Within DFT (LDA), Cu2ZnSnSe4 in I-42m (+1.5% biaxial strain in the (100) plane) is found to have a volume of 22.8 Å³ per atom. When unstrained Cu2ZnSnSe4 (I-42m) is measured, the volume is 22.93 Å³/atom (diffraction).

CuIn$_2$Al$_3$O$_8$ in Cm was studied in DFT (r2SCAN), where its magnetic moment equals 0.01 μB per atom.

Within DFT (LDA), TlGaS2 in I4/mcm is found to have a volume of 22.0 Å³ per atom.

Within DFT (PBEsol), a sheet of ordered HfS$_{0.5}$Se$_{1.5}$ (biaxial strain ε$_∥$ = +1.5%) is found to have an ionization energy of 5.93 eV.